PBEsol run on Ag (Fm-3m), ε_biax = +3% in the (111) plane finished: phonon-limited in-plane resistivity ρ_ab at 300 K = 1.950 μΩ·cm, phonon-limited resistivity along the c axis at 300 K = 1.808 μΩ·cm, e-ph coupling constant = 0.143, 300 K electron mean free path = 46.49 nm; vs expt.: unstrained Ag (Fm-3m): resistivity = 1.59 μΩ cm (bulk), electron–phonon coupling constant = 0.11 (tunnelling); unstrained Ag (fcc, Fm-3m): resistivity = 1.62 μΩ cm (293 K)
PBEsol run on Be (P63/mmc) finished: phonon-limited in-plane resistivity ρ_ab at 300 K = 3.368 μΩ·cm, phonon-limited resistivity along the c axis at 300 K = 4.341 μΩ·cm, e-ph coupling constant = 0.175, 300 K electron mean free path = 57.95 nm; vs expt.: resistivity = 3.21 μΩ cm (in the basal plane, 293 K, critical evaluation of published data), resistivity = 4.19 μΩ cm (along c, 293 K, critical evaluation of published data), electron–phonon coupling constant = 0.23 (by McMillan's formula)
r2SCAN run on ZrPt5Sb (P4/mmm) finished: phonon-limited in-plane resistivity ρ_ab at 300 K = 41.42 μΩ·cm, phonon-limited resistivity along the c axis at 300 K = 50.09 μΩ·cm, e-ph coupling constant = 0.351, 300 K electron mean free path = 6.537 nm
r2SCAN run on YAuNiGe2 (I-4m2) finished: phonon-limited in-plane resistivity ρ_ab at 300 K = 31.43 μΩ·cm, phonon-limited resistivity along the c axis at 300 K = 14.41 μΩ·cm, e-ph coupling constant = 0.476, 300 K electron mean free path = 6.352 nm
PBEsol run on Pt3In (P63/mmc) finished: phonon-limited in-plane resistivity ρ_ab at 300 K = 43.40 μΩ·cm, phonon-limited resistivity along the c axis at 300 K = 20.16 μΩ·cm, e-ph coupling constant = 0.409, 300 K electron mean free path = 4.546 nm
r2SCAN run on Zr2C (P-3m1), with the lattice vectors of Ta2C finished: phonon-limited in-plane resistivity ρ_ab at 300 K = 23.78 μΩ·cm, phonon-limited resistivity along the c axis at 300 K = 27.50 μΩ·cm, e-ph coupling constant = 0.449, 300 K electron mean free path = 4.685 nm
r2SCAN run on LaCuAl3 (I4mm), on the lattice of LaAuAl3 finished: phonon-limited in-plane resistivity ρ_ab at 300 K = 15.47 μΩ·cm, phonon-limited resistivity along the c axis at 300 K = 23.25 μΩ·cm, e-ph coupling constant = 0.283, 300 K electron mean free path = 13.04 nm
PBEsol run on Y3Cu2Ag (P4/mmm), on the lattice of Y3Au2Ag finished: phonon-limited in-plane resistivity ρ_ab at 300 K = 26.02 μΩ·cm, phonon-limited resistivity along the c axis at 300 K = 30.95 μΩ·cm, e-ph coupling constant = 0.435, 300 K electron mean free path = 5.294 nm
r2SCAN run on ordered Zr0.25Ti0.75Cu (P4mm) finished: phonon-limited in-plane resistivity ρ_ab at 300 K = 22.00 μΩ·cm, phonon-limited resistivity along the c axis at 300 K = 29.30 μΩ·cm, 300 K electron mean free path = 5.377 nm
PBEsol run on Ti2Nb3 (R-3m), with the lattice vectors of Ti2W3 finished: phonon-limited in-plane resistivity ρ_ab at 300 K = 44.70 μΩ·cm, phonon-limited resistivity along the c axis at 300 K = 53.36 μΩ·cm, e-ph coupling constant = 1.255, 300 K electron mean free path = 1.532 nm
PBEsol run on Zr2VC3 (P-3m1), with the lattice vectors of Ta2VC3 finished: phonon-limited in-plane resistivity ρ_ab at 300 K = 41.47 μΩ·cm, phonon-limited resistivity along the c axis at 300 K = 23.10 μΩ·cm, e-ph coupling constant = 0.547, 300 K electron mean free path = 4.274 nm
PBEsol run on ordered Zr0.5Ti0.5N (P4/mmm) finished: phonon-limited in-plane resistivity ρ_ab at 300 K = 20.44 μΩ·cm, phonon-limited resistivity along the c axis at 300 K = 17.09 μΩ·cm, e-ph coupling constant = 0.858, 300 K electron mean free path = 3.542 nm
r2SCAN run on LaPd4Zn2 (I4/mmm) finished: phonon-limited in-plane resistivity ρ_ab at 300 K = 11.88 μΩ·cm, phonon-limited resistivity along the c axis at 300 K = 17.39 μΩ·cm, e-ph coupling constant = 0.307, 300 K electron mean free path = 11.11 nm
r2SCAN run on PtCu (P4/nmm) finished: phonon-limited in-plane resistivity ρ_ab at 300 K = 4.769 μΩ·cm, phonon-limited resistivity along the c axis at 300 K = 7.593 μΩ·cm, e-ph coupling constant = 0.229, 300 K electron mean free path = 16.15 nm
r2SCAN run on BaLaCd2Sn2 (P-3m1) (remark: doubtful: it relaxed to a cell whose proportions differ from the given one's by over 8%) finished: phonon-limited in-plane resistivity ρ_ab at 300 K = 86.86 μΩ·cm, phonon-limited resistivity along the c axis at 300 K = 757.6 μΩ·cm, e-ph coupling constant = 0.481, 300 K electron mean free path = 2.998 nm
r2SCAN run on Ca5Mg (P-62m) finished: phonon-limited in-plane resistivity ρ_ab at 300 K = 31.62 μΩ·cm, phonon-limited resistivity along the c axis at 300 K = 42.21 μΩ·cm, e-ph coupling constant = 0.194, 300 K electron mean free path = 9.195 nm
r2SCAN run on CdTiTa (P4/nmm) finished: phonon-limited in-plane resistivity ρ_ab at 300 K = 23.61 μΩ·cm, phonon-limited resistivity along the c axis at 300 K = 93.09 μΩ·cm, e-ph coupling constant = 0.392, 300 K electron mean free path = 6.309 nm
PBEsol run on BaAg2PtAu (I4mm), with the lattice vectors of BaMg2PtAu finished: phonon-limited in-plane resistivity ρ_ab at 300 K = 17.97 μΩ·cm, phonon-limited resistivity along the c axis at 300 K = 11.16 μΩ·cm, e-ph coupling constant = 0.230, 300 K electron mean free path = 14.48 nm
r2SCAN run on TiRhCuSi2 (I-4m2), with the lattice vectors of ZrRhCuSi2 finished: phonon-limited in-plane resistivity ρ_ab at 300 K = 54.01 μΩ·cm, phonon-limited resistivity along the c axis at 300 K = 44.94 μΩ·cm, e-ph coupling constant = 0.554, 300 K electron mean free path = 3.188 nm
r2SCAN run on WNb6Pd (I4/mmm) finished: phonon-limited in-plane resistivity ρ_ab at 300 K = 19.75 μΩ·cm, phonon-limited resistivity along the c axis at 300 K = 32.56 μΩ·cm, e-ph coupling constant = 0.497, 300 K electron mean free path = 5.474 nm
r2SCAN run on BaLaZn2Ge2 (P-3m1) finished: phonon-limited in-plane resistivity ρ_ab at 300 K = 81.05 μΩ·cm, phonon-limited resistivity along the c axis at 300 K = 538.5 μΩ·cm, e-ph coupling constant = 0.436, 300 K electron mean free path = 2.796 nm
PBEsol run on HfVN2 (P-6), with the lattice vectors of NbVN2 finished: phonon-limited in-plane resistivity ρ_ab at 300 K = 32.54 μΩ·cm, phonon-limited resistivity along the c axis at 300 K = 52.61 μΩ·cm, e-ph coupling constant = 0.361, 300 K electron mean free path = 3.640 nm
PBEsol run on LaZnAs (P3m1), with the lattice vectors of LaAuAs (remark: doubtful) finished: phonon-limited in-plane resistivity ρ_ab at 300 K = 95.33 μΩ·cm, phonon-limited resistivity along the c axis at 300 K = 156.3 μΩ·cm, e-ph coupling constant = 0.546, 300 K electron mean free path = 9.554 nm
r2SCAN run on IrGaO4 (I41md) (remark: doubtful) finished: phonon-limited in-plane resistivity ρ_ab at 300 K = 32.47 μΩ·cm, phonon-limited resistivity along the c axis at 300 K = 75.71 μΩ·cm, e-ph coupling constant = 0.129, 300 K electron mean free path = 9.854 nm
r2SCAN run on CaLuS2 (P63/mmc) finished: phonon-limited in-plane resistivity ρ_ab at 300 K = 27.28 μΩ·cm, phonon-limited resistivity along the c axis at 300 K = 25.43 μΩ·cm, e-ph coupling constant = 0.348, 300 K electron mean free path = 7.160 nm
r2SCAN run on Mo2Ru4AgAl (R-3m), on the lattice of Mo2Ru4CuAl finished: phonon-limited in-plane resistivity ρ_ab at 300 K = 55.62 μΩ·cm, phonon-limited resistivity along the c axis at 300 K = 37.60 μΩ·cm, e-ph coupling constant = 0.249, 300 K electron mean free path = 10.67 nm
r2SCAN run on NiCu2Al (P4/mmm) finished: phonon-limited in-plane resistivity ρ_ab at 300 K = 6.197 μΩ·cm, phonon-limited resistivity along the c axis at 300 K = 9.076 μΩ·cm, e-ph coupling constant = 0.230, 300 K electron mean free path = 12.87 nm
r2SCAN run on SrAg2Au2 (I4/mmm) finished: phonon-limited in-plane resistivity ρ_ab at 300 K = 18.44 μΩ·cm, phonon-limited resistivity along the c axis at 300 K = 8.564 μΩ·cm, e-ph coupling constant = 0.332, 300 K electron mean free path = 13.69 nm
r2SCAN run on BaZnIn3 (I4mm) finished: phonon-limited in-plane resistivity ρ_ab at 300 K = 16.93 μΩ·cm, phonon-limited resistivity along the c axis at 300 K = 32.40 μΩ·cm, e-ph coupling constant = 0.419, 300 K electron mean free path = 9.411 nm
PBEsol run on VZrCN (P4/nmm), on the lattice of VTiCN (remark: doubtful) finished: phonon-limited in-plane resistivity ρ_ab at 300 K = 39.58 μΩ·cm
PBEsol run on LuTiSi (P4/nmm) finished: phonon-limited in-plane resistivity ρ_ab at 300 K = 38.48 μΩ·cm, phonon-limited resistivity along the c axis at 300 K = 100.5 μΩ·cm, e-ph coupling constant = 0.340, 300 K electron mean free path = 3.909 nm
r2SCAN run on TaTi2W3 (P4/mmm) finished: phonon-limited in-plane resistivity ρ_ab at 300 K = 22.68 μΩ·cm, phonon-limited resistivity along the c axis at 300 K = 28.88 μΩ·cm, e-ph coupling constant = 1.217, 300 K electron mean free path = 2.487 nm